DFT results

According to DFT (r2SCAN), Mo6Te9Tl5 (Pm, monoclinic) has a volume of 30.8 A^3/atom.
According to DFT (r2SCAN), monoclinic sodium hexachlorozirconate has a volume of 25.6 A^3/atom.
According to DFT (r2SCAN), Cu2Mg3S4 (P-43m) has a volume of 19.7 A^3/atom.
At the DFT (r2SCAN) level, ScSb (scandium antimonide) (Pm-3m, cubic) shows a volume of 23.7 A^3/atom. Experiment gives ScSb (Fm-3m) a volume of 24.87 Å³/atom (diffraction).
At the DFT (r2SCAN) level, Ca2ZnN2 (I4/mmm) shows a volume of 15.9 A^3/atom. In experiments on Ca2ZnN2 (I4/mmm), the volume is 16.26 Å³/atom (diffraction).
According to DFT (r2SCAN), AgKO2 (Cmcm, orthorhombic) has a volume of 18.7 A^3/atom.
At the DFT (r2SCAN) level, AlFe2 (P-3m1, trigonal) shows a volume of 12.3 A^3/atom.
At the DFT-PBE level, MnCl2 (manganese(II) chloride) (C2/m, monoclinic) shows a volume of 22.7 A^3/atom.
At the DFT (r2SCAN) level, B6Na3Rh7 (F222, orthorhombic) shows a volume of 13.4 A^3/atom.
At the DFT-PBE level, La2(CN2)NCl (Cmmm) shows a volume of 18.5 A^3/atom. When it is measured, the volume is 18.23 Å³/atom (293 K, diffraction).
According to r2SCAN+rVV10, Ba3CrS5 (P63/mcm) has a volume of 24.4 A^3/atom.
At the DFT (r2SCAN) level, NaBiTi2O6 (P4mm) shows a volume of 12.6 A^3/atom.
At the DFT-PBE level, Al3GdO6 (P63/m, hexagonal) shows a volume of 10.7 A^3/atom.
At the DFT (r2SCAN) level, BiCu2NaO4 (Cmcm, orthorhombic) shows a volume of 13.0 A^3/atom.
At the DFT (r2SCAN) level, Pt2Sc (Immm, orthorhombic) shows a volume of 16.6 A^3/atom.
At the DFT-PBE level, In6Pd2Rh3 (P4/mmm, tetragonal) shows a volume of 18.6 A^3/atom.
At the DFT (r2SCAN) level, Ni9WZr2 (P-4m2, tetragonal) shows a volume of 12.6 A^3/atom.
According to DFT (r2SCAN), Li6O(O2)2 (P31m) has a volume of 8.5 A^3/atom.
At the DFT-PBE level, Cl2CsCu (I-42d, tetragonal) shows a volume of 29.4 A^3/atom.
According to DFT (r2SCAN), LuC8 (P6/mmm) has a volume of 10.0 A^3/atom.
At the r2SCAN+rVV10 level, CaIn2Sb2 (P63/mmc, hexagonal) shows a volume of 31.7 A^3/atom.
At the DFT (r2SCAN) level, AlCo3Mn4 (R3m, rhombohedral) shows a volume of 12.1 A^3/atom.
According to hybrid DFT (HSE06), Cd2ClF3 (Cmcm, orthorhombic) has a volume of 17.6 A^3/atom.
At the HSE06+D3 level, MgBrCl (P21/c) shows a volume of 23.6 A^3/atom.
At the DFT (r2SCAN) level, Cs2F6HgPd (I4/mmm, tetragonal) shows a volume of 19.4 A^3/atom.
According to r2SCAN+rVV10, CrH4Rb (C2/m, monoclinic) has a volume of 14.9 A^3/atom.
According to r2SCAN+D4, Zn2Se2·5H2O (C2, monoclinic) has a volume of 11.6 A^3/atom.
According to r2SCAN+rVV10, Cs2HgPo4Sn (C2, monoclinic) has a volume of 43.6 A^3/atom.
At the r2SCAN+rVV10 level, As2Sr2TeTh (P-3m1, trigonal) shows a volume of 31.5 A^3/atom.
At the DFT (r2SCAN) level, Cs2F5Tl (C2/m, monoclinic) shows a volume of 21.5 A^3/atom.
According to r2SCAN+rVV10, F17Pb4Y3 (R-3, rhombohedral) has a volume of 13.7 A^3/atom.
According to DFT (r2SCAN), GeNaO4Rh (Imma, orthorhombic) has a volume of 11.3 A^3/atom.